According to SevenNet-0+D3(BJ) (machine-learned potential), InGaSe2 in R3m has a frequency of the lowest Γ-point optical mode (negative values denote imaginary frequencies) of 35.06 1/cm.
According to DFT-PBE, Li2HCl in P4/mbm (remark: doubtful: the cell is unstable against strain in DFT) has an elastic constant C11 of -432.0 GPa, an elastic constant C12 of 508.3 GPa, an elastic constant C13 of -8.81 GPa, an elastic constant C33 of 139.2 GPa and an elastic constant C44 of -22.58 GPa.
At the PET-MAD-S 1.6 (machine-learned potential) level, AgBiCr2O8 in I-4 (+1.8% shear strain between [100] and [001]) shows a ΔE vs. the undeformed cell of -0.078 meV per atom and a τ of 0.329 GPa.
According to DFT-PBE, CrMnB8 in P2/m has a heat of formation of -0.3 eV atom⁻¹.
According to DFT-PBEsol, fcc Ni has a V/N of 10 Å³/atom. Experimentally, it has a volume of 10.94 Å³/atom (293 K, diffraction).
At the WC level, FePtNi in P3m1 (biaxial ε_∥ = -1.5%, (0001) plane) shows a density of electronic states g(E) within roughly 0.2 eV on either side of the Fermi level of 0.834 states/eV per atom, an average Fermi velocity of 4.170 10⁵ m/s, a near-E_F spin polarization of -55.95 % and a largest local magnetic moment (spin contribution) of 2.797 μ_B.
According to DFT-PBE, Sn2GeSiO8 in Cmm2 has a V/N of 11 Å³/atom.
According to rigid-ion Morse (force field), Zn2Sc2O5 in P6_3/mmc (biaxial ε_∥ = -2.25%, (11-20) plane) has a V/N of 12 Å³/atom.
According to DFT-PBE, CsRbH2 in R-3m (remark: without LO-TO splitting) has a highest-frequency Γ mode without LO–TO splitting of 688 1/cm.
According to DFT-PBE, cubic CaRuO3 (in the SrRuO3 lattice) has an average nearest-neighbour interatomic distance of 2.148 angstrom and a mean distance d_avg of the 12 nearest atoms from the Ca site of 2.805 angstrom.
According to Stillinger-Weber (force field), wurtzite ZnS (ε = -3% along [11-20], all other strain components zero) has a ΔE vs. the undeformed cell of 8.302 meV per atom and a uniaxial tensile stress (negative in compression) of -5.337 GPa.
According to LDA (VWN), Ca2ZnMoO6 in I4/m (remark: doubtful) has a hole effective mass m_h* harmonically averaged over directions of 7.090 mₑ.
According to Stillinger-Weber (force field), HgCd2SeTe2 in P3m1 (remark: without LO-TO splitting) has a highest-frequency Γ mode without LO–TO splitting of 238 1/cm.
According to DFT-PBEsol, TiNbN2 in P4/mmm has a heat of formation of -1.6 eV atom⁻¹.
According to GW (G0W0 from PBEsol), BiAsSe2Te in R3m (in the BiSbSe2Te lattice) has a theoretical direct band gap of 0.690 eV.
According to r²SCAN+D3(BJ), Mo4Se5S3 in Cm (uniaxial strain ε = -1% along [010]) (remark: doubtful) has an average electron effective mass of 0.63 mₑ.